Simulation summary

CoFe intermetallic (Amm2), uniaxial strain ∥ [001]: -0.5%; EAM (force field); mean atomic volume 11.3 Å³ per atom; vs observed: unstrained CoFe (Pm-3m): volume = 11.66 Å³/atom (diffraction)
Mo3Mn2NiB (molybdenum manganese nickel boride) (Fd-3m); PBE; mean atomic volume 12.4 Å³ per atom
Ta2Nb2CN3 (P-6m2); SevenNet-l3i5 (machine-learned potential); mean atomic volume 11.2 Å³ per atom
KLiZrS3 (potassium lithium zirconium sulfide) (Cmcm); PBE; mean atomic volume 22.5 Å³ per atom
BiNbO4 (bismuth niobium oxide) (Cmmm); PBE; mean atomic volume 14.5 Å³ per atom; vs observed: BiNbO4 (P-1): volume = 13.55 Å³/atom (diffraction)
TiRuP (titanium ruthenium phosphide) (P-62m), at a pressure of 2 GPa; PET-MAD-S 1.6 (machine-learned potential); mean atomic volume 13.6 Å³ per atom
Ta4AlTe4Se4 (F-43m); PBEsol; mean atomic volume 24.6 Å³ per atom
fcc Au; PBE; mean atomic volume 17.8 Å³ per atom; vs observed: volume = 16.88 Å³/atom (293 K, diffraction)
CoWP (cobalt tungsten phosphide) (Pnma); SevenNet-l3i5 (machine-learned potential); mean atomic volume 12.3 Å³ per atom
Fe3Co5 intermetallic (Pm); MACE-MPA-0 (machine-learned potential) (remark: doubtful); mean atomic volume 11.5 Å³ per atom
MgZn2O3 (magnesium zinc oxide) (F222); rigid-ion Morse (force field); mean atomic volume 11.8 Å³ per atom
rock-salt NiO, -0.75% biaxial strain parallel to (001); rev-vdW-DF2 (remark: not the ground state); mean atomic volume 8.9 Å³ per atom; vs observed: unstrained NiO (Fm-3m): volume = 9.11 Å³/atom (diffraction)
Ru2Ir2Cu3Al7 (P4mm); PBE; mean atomic volume 13.5 Å³ per atom
InAlPAs (P3m1); PET-OMAD-S (machine-learned potential); mean atomic volume 24.1 Å³ per atom
rhombohedral LaNiO3; AM05; mean atomic volume 11.0 Å³ per atom; vs observed: volume = 11.25 Å³/atom (diffraction)
B2 YZn (Pm-3m); MACE-MPA-0 (machine-learned potential); mean atomic volume 22.9 Å³ per atom; vs observed: volume = 22.56 Å³/atom (diffraction)
MoSSe (P-3m1); optB88-vdW; mean atomic volume 20.0 Å³ per atom
Sc5FeSb3 (scandium iron antimonide) (P6_3/mcm); MACE-MPA-0 (machine-learned potential); mean atomic volume 21.5 Å³ per atom
SiC (P3m1); GFN1-xTB (tight binding); mean atomic volume 11.3 Å³ per atom; vs observed: SiC (R3m): volume = 10.33 Å³/atom (diffraction)
ordered Sn0.75Si0.25 (P3m1), -3% biaxial strain parallel to (0001); GFN1-xTB (tight binding); mean atomic volume 29.8 Å³ per atom
In2NP (R3m); PBE; mean atomic volume 21.0 Å³ per atom
Ruddlesden-Popper Sr2HfO4, +1.6% biaxial strain parallel to (100); PBE; mean atomic volume 15.9 Å³ per atom
SnWSe4 (tin tungsten selenide) (P2/m); rev-vdW-DF2; mean atomic volume 24.0 Å³ per atom
CsSrCl3 (cesium strontium chloride) (Cm); PBEsol; mean atomic volume 35.6 Å³ per atom
GeSi2N4 (P2_1/m), -0.8% biaxial strain parallel to (001); PBE; mean atomic volume 11.3 Å³ per atom
Sr2CaRu3O9 (strontium calcium ruthenium oxide) (P4/mmm); PBEsol; mean atomic volume 11.8 Å³ per atom
ordered InAs0.5Sb0.5 (R3m); PET-OMat-S (machine-learned potential); mean atomic volume 33.1 Å³ per atom
TiCo intermetallic (Pm-3m); TPSS (remark: not the ground state); mean atomic volume 13.0 Å³ per atom
Y3Sc4InN8 (Pm), at 1.5 GPa; PBE; mean atomic volume 12.9 Å³ per atom
Co2PtSi6 (cobalt platinum silicide) (Immm); LDA; mean atomic volume 13.4 Å³ per atom
WMoP3Bi (Cm); r2SCAN; mean atomic volume 17.0 Å³ per atom
NaZnO4 (sodium zinc oxide) (P2/m), uniaxial strain ∥ [010]: -0.75%; LDA; mean atomic volume 10.1 Å³ per atom